Formula	Symmetry	System	measured	Functional	Volume [Å³/atom]
cubic AlP	-	-	-	MS2	20.4
hcp Ag	P63/mmc	-	volume 17.81 Å³/atom (diffraction)	PET-OMAD-S (machine-learned potential)	16.6
Cs2ReCl6	Fm-3m	-	volume 29.96 Å³/atom (diffraction)	SevenNet-l3i5 (machine-learned potential)	33.4
CuGaSi (copper gallium silicide)	P4/nmm	-	-	PBE	16.3
PdAuSn$_{2}$ intermetallic	P-3m1	-	-	PBEsol	20.9
GeSiCSn	Cm	+3% biaxial strain in the (001) plane	-	PET-MAD-S 1.6 (machine-learned potential)	19.0
KH$_{2}$PO$_{3}$Se	Cm	-	-	PBEsol	14.7
Hf2ZrSiO8	C222	-	-	MACE-MPA-0 (machine-learned potential)	12.9
β-tridymite SiO$_{2}$	P6$_{3}$/mmc	at a pressure of 4 GPa	SiO2 (P63/mmc) at ambient pressure: volume 15.23 Å³/atom (diffraction)	SevenNet-0 (machine-learned potential)	16.8
Ru2PtNi2Si10	R3m	-	-	r²SCAN	14.3
BaPbTiSnO$_{6}$	P4$_{2}$/mmc	uniaxial strain ∥ [001]: -0.8%	-	CHGNet 0.3.0 (machine-learned potential)	13.5
Zn$_{4}$SSe$_{2}$Te	Aem2	-	-	Stillinger-Weber (force field)	23.5